[DFT (r2SCAN)] Ir1 Ta6 W5 (space group #12): resistivity ρ at 300 K = 8.6 micro-ohm cm
[hybrid DFT (HSE06)] delafossite CuFeO2 (space group R-3m): ω_max(Γ) in HSE06 without LO-TO splitting = 697 1/cm, Raman scattering efficiency of the strongest peak above 50 cm⁻¹ (HSE06) = 984.3 10⁻⁹ per cm and steradian, sum of HSE06 scattering efficiencies of all Raman peaks above 50 cm⁻¹ excluding longitudinal optical phonons = 1284.0 10⁻⁹ per cm and steradian, HSE06 area fraction of the strongest peak in the Raman spectrum = 77 %, position of the strongest Raman peak (HSE06) = 697 1/cm [expt.: highest zone-centre phonon = 692 cm⁻¹ (delafossite 3R rhombohedral, single crystal, 300 K, polarized micro-Raman)]
[DFT (r2SCAN)] Na2Pd6B (space group Fm-3m), (331) surface: surface formation energy = 1.28 J m-2
[r2SCAN+rVV10] As2 O6 Sr1 (space group #162): mass density = 4.99 g/cc, formation energy with respect to competing phases = -97 meV/atom, cohesive energy (E_coh) = 4.79 eV/atom
[DFT (r2SCAN)] Co1 Fe14 Si1 (space group #65): enthalpy of formation = -0.09 eV/atom
[DFT (r2SCAN)] AgCu2SbS4 (space group Pmn21), (010) surface: surface formation energy = 0.22 J m-2
[r2SCAN+rVV10] Cl1 S1 V1 (space group #12): enthalpy of formation = -1.45 eV/atom
[strained cells' stresses (r2SCAN)] aluminium monosulfide (space group #160): longitudinal elastic stiffness given to AMSET = 46 GPa
[DFT (r2SCAN)] Zr6CoAs2 (space group P-62m): bulk modulus B = 131 GPa
[r2SCANh] Al2 Ge1 S1 (space group #122): calculated minimum vertical gap between the valence and conduction bands = 2.29 eV, calculated band gap in the presence of spin-orbit coupling = 1.91 eV, mass density = 3.02 g/cc, formation energy with respect to competing phases = 39 meV/atom
[r2SCAN+U, with HSE06's ε∞] manganese monouranate (space group #74): static dielectric constant ε_0 = 16.4
[DFT (r2SCAN)] Hf3 N4 Sc2 (space group #12): shear modulus of elasticity = 136 GPa, elastic modulus = 336 GPa
[DFT (r2SCAN)] Tb2TeS2 (space group Immm), (011) surface (remark: 4f levels left out): ionisation energy = 5.92 eV
[r2SCAN+rVV10] ordered GaSb0.5P0.5 (space group #122): mass density = 5.08 g/cc, formation energy with respect to competing phases = 34 meV/atom, cohesive energy (E_coh) = 3.43 eV/atom
[DFT (r2SCAN)] TiGaGe (space group Cmcm): Allen-Dynes logarithmic average frequency ω_ln calculated with the r2SCAN functional = 19.2 meV, London magnetic penetration depth of the defect-free crystal from r2SCAN = 51 nm, intrinsic coherence length ξ_0 from r²SCAN = 1131 nm, twice the first moment of the Eliashberg function α²F(ω) = 209.8 meV²
[r2SCANh] Ba1 O4 Sm2 (space group #62): mass density = 7.22 g/cc, formation energy with respect to competing phases = -27 meV/atom